With rVV10, we obtain for ScBr2Cl (C2/m) a bulk modulus of 16 GPa. With hybrid DFT (HSE06), we obtain for zinc-blende gallium antimonide (F$\bar{4}$3m) (+2% biaxial strain parallel to (001), zero out-of-plane strain) a computed energy band gap of 0.40 eV. Measurements on unstrained GaSb (F-43m) find a band gap of 0.8 eV (80 K, optical absorption edge). With r2SCAN+D3(BJ)-ATM, we obtain for the Ta-Nb-W compound Ta$_3$NbW$_4$ (Cmmm) a density of electronic states g(E) within roughly 0.2 eV on either side of the Fermi level of 0.755 states/eV per atom. Calculations on D03 YMg$_3$ with DFT (r2SCAN) yield a density of electronic states g(E) within roughly 0.2 eV on either side of the Fermi level of 0.426 states/eV per atom, an avg. Fermi velocity v$_F$ of 6.820 10⁵ m/s, a direction-averaged Drude plasma frequency of 4.697 eV and a directionally averaged resistivity–mean free path product of 15.45 10⁻¹⁶ Ω m².